Calculated properties

ilmenite NiTiO₃ was studied in r2SCAN+D4, where its computed E_g^dir equals 2.43 eV.
Within revTPSS, BiPS₄ (Ibca) is found to have a computed E_g^dir of 1.55 eV.
Within hybrid DFT (HSE06), orthorhombic Sb₂Se₃ (r2SCAN+rVV10 optimized structure) is found to have a computed E_g^dir of 1.44 eV. As measured, it has a smallest direct gap of 1.17 eV (orthorhombic, 298 K).
Within PBE0, hexagonal LaBr3 (P63/m) (on the r2SCAN+rVV10 structure) is found to have a computed E_g^dir of 5.37 eV. Experiment gives LaBr3 (P63/m) an optical gap of 5.4 eV (10 K, synchrotron luminescence excitation spectra).
MnGeAs₂ (I4̄2d) was studied in revPBE+D3, where its computed E_g^dir equals 0.82 eV.
Within r2SCAN0, Ba₃V₄O₁₃ (C2/c) is found to have a computed E_g^dir of 5.84 eV.
Within B3LYP, SrMg₃SiN₄ (I4₁/a) (based on the r2SCAN crystal structure) is found to have a computed E_g^dir of 4.67 eV.
Within B3LYP, Sr₂(VO)₃(SeO₃)₅ (Pnma) is found to have a computed E_g^dir of 4.18 eV.
NaLuS₂ (R3̄m) was studied in rev-vdW-DF2, where its computed E_g^dir equals 3.15 eV.
tetragonal LaOCl (P4/nmm) was studied in DFT (PBEsol), where its computed E_g^dir equals 3.93 eV.
wolframite-type InNbO₄ was studied in PBE0, where its computed E_g^dir equals 5.78 eV.
Within HSE06+D3, LuCd4O(BO3)3 (Cm) is found to have a computed E_g^dir of 3.97 eV.
Within LC-ωPBE, Ce₃Ga₃Ge₂O₁₀S₃ (P6̄2c) (based on the r2SCAN crystal structure) is found to have a computed E_g^dir of 8.93 eV.
In4Te3 (Pnnm) (on the r2SCAN+rVV10 structure) was studied in HSE06 with spin-orbit coupling, where its computed E_g^dir equals 0.43 eV. Experiment gives it a band gap of 0.48 eV.
BiCuOSe (P4/nmm) was studied in hybrid DFT (HSE06), where its computed E_g^dir equals 1.27 eV.
Ba₂BiInS₅ (Cmc2₁) (r2SCAN+rVV10 optimized structure) was studied in G0W0 from r2SCAN, where its computed E_g^dir equals 3.05 eV.
Ba2B10O17 (P-1) (on the r2SCAN structure) was studied in HISS, where its computed E_g^dir equals 8.67 eV.
tetragonal CsPb₂Br₅ was studied in RPBE, where its computed E_g^dir equals 3.13 eV.
Within LAK, mixed-valence perovskite CsAuCl₃ is found to have a computed E_g^dir of 0.79 eV.
Within PBE0, CoSb3 (Im-3) is found to have a computed E_g^dir of 1.33 eV. Experimentally, it has a band gap of 0.23 eV (skutterudite).
wurtzite CdS (P6₃mc) was studied in PBE0, where its computed E_g^dir equals 2.83 eV. In the lab, it shows a band gap of 2.4 eV (bulk).
orthorhombic ZnSb (based on the r2SCAN crystal structure) was studied in r2SCAN0, where its computed E_g^dir equals 1.68 eV.
CsIO₃ (R3m) (based on the r2SCAN crystal structure) was studied in QSGW, where its computed E_g^dir equals 6.63 eV. In experiments on it, the band gap is 4.2 eV (powder).
Within BEEF-vdW, mullite-type Bi₂Fe₄O₉ is found to have a computed E_g^dir of 0.93 eV. As measured, Bi2Fe4O9 (Pbam) has a smallest direct gap of 2.8 eV (film, optical).